Computed values

Q: What does PET-MAD-S 1.6 (machine-learned potential) give for Zn4SeS3 (P-43m, cubic)?
A: The mean lattice thermal conductivity at 300 K is 20.64 W/(m K) and the mean lattice thermal conductivity at 300 K with a single isotope of each element is 22.21 W/(m K).

Task: estimate the GFN1-xTB (tight binding) result for Ge7Sn9 (P3m1).
Answer: volume 29.0 Å³/atom

Q: What does optPBE-vdW give for In4BP4Sb (R3m, rhombohedral) (at 3 GPa)?
A: The volume is 24.4 Å³/atom.

Q: What does r2SCAN give for MnMoF6 (R-3, rhombohedral)?
A: The magnetic moment is 0.88 μB/atom.

Q: What does r2SCAN give for fluorite-type nickel disilicide (+3.6% biaxial strain in the (111) plane, other dimensions held)?
A: The mean distance to the nearest neighbour is 2.357 Å, the shortest distance from Si to its first shell of neighbours is 2.357 Å and the longest distance from Si to its first shell of neighbours is 2.398 Å.

Q: What does LDA give for Ba2AlAsO6 (Fm-3m)?
A: The formation energy is -2.75 eV/atom.

Task: estimate the r2SCAN result for spinel magnesium gallate (Fd-3m, cubic).
Answer: volume 10.4 Å³/atom

Q: What does HSEsol give for YCo2Ni2Sn (Cmmm, orthorhombic)?
A: The density of states within about 0.4 eV of the Fermi level is 0.418 states/eV per atom, the spin polarisation near the Fermi level is -10.69 %, the highest zone-centre vibration of the computed cell is 304.0 cm⁻¹, the largest spin moment on one atom is 1.989 μB and the energy of mixing from YNi4Sn and YCo4Sn in the Cmmm structure is 15.92 meV/atom.

Q: What does PBEsol give for Zn2Si (Immm, orthorhombic)?
A: The volume is 14.7 Å³/atom.

Task: estimate the HSE06 result for Pb2SSe (P-4m2, tetragonal).
Answer: calculated band gap 1.14 eV
As measured, PbS0.5Se0.5 (alloy, Fm-3m) has a band gap of 0.33 eV (300 K).

Task: estimate the PBEsol result for CuAgB2S2Se2 (C2, monoclinic) (remark: doubtful: two programs disagree under PBEsol).
Answer: electron effective mass 0.39 m_e

Task: estimate the PBEsol+D3(BJ) result for wurtzite BeO (P63mc) (+4.5% shear strain between [1-100] and [11-20]) (remark: without LO-TO splitting).
Answer: highest zone-center phonon 885 cm-1
In the lab, unstrained BeO (bromellite, P63mc) shows a highest zone-centre phonon of 1097 cm⁻¹ (Raman).

Q: What does PBEsol give for YCoAl5 (P4/mmm, tetragonal) (+3% uniaxial strain along [100])?
A: The density of states within about 0.2 eV of the Fermi level is 0.281 states/eV per atom, the energy relative to the unstrained cell is 8.824 meV/atom and the uniaxial stress, positive in tension is 5.533 GPa.

Task: estimate the BEEF-vdW result for IrAg7 (Fm-3m).
Answer: density of states within about 0.2 eV of the Fermi level 0.380 states/eV per atom

Q: What does TPSS give for KCsLi2S2 (P4mm, tetragonal)?
A: The calculated smallest direct gap is 2.943 eV.

Q: What does r2SCAN give for TaNbTiSi6 (P2)?
A: The resistivity at 300 K is 15.5 μΩ cm.

Q: What does HSE06 give for TiW3 (P4/nmm)?
A: The volume is 16.0 Å³/atom.

Task: estimate the SevenNet-l3i5 (machine-learned potential) result for Sr3InO (Pm-3m) (+1% biaxial strain in the (001) plane).
Answer: lowest optical phonon at the zone centre (negative if imaginary) 68.55 cm⁻¹

Q: What does PBEsol give for Ba2ScO3Cl (P4/nmm, tetragonal)?
A: The bulk modulus is 73 GPa.

Q: What does r2SCAN-L give for RbYS2 (P63/mmc)?
A: The volume is 26.9 Å³/atom.
As measured, RbYS2 (R-3m) has a volume of 26.95 Å³/atom (302 K, diffraction).

Task: estimate the HSE06 result for RuCu2Al3 (P-3m1, trigonal).
Answer: volume 13.1 Å³/atom

Task: estimate the r2SCAN result for LiHg2BSe4 (I-4, tetragonal) (-1.5% biaxial strain in the (001) plane).
Answer: lattice constant a 5.644 Å, lattice constant c 11.45 Å, density 6.690 g/cm³, mean distance to the nearest neighbour 2.275 Å, shortest distance from Li to its first shell of neighbours 2.485 Å and longest distance from Li to its first shell of neighbours 2.485 Å

Task: estimate the r2SCAN result for Ca2CuO3 (dicalcium cuprate) (Immm, orthorhombic).
Answer: density of states within about 0.2 eV of the Fermi level 0.115 states/eV per atom

Task: estimate the PET-OMat-S (machine-learned potential) result for Ga5PAs2Sb2 (Imm2, orthorhombic).
Answer: elastic Debye temperature 297.7 K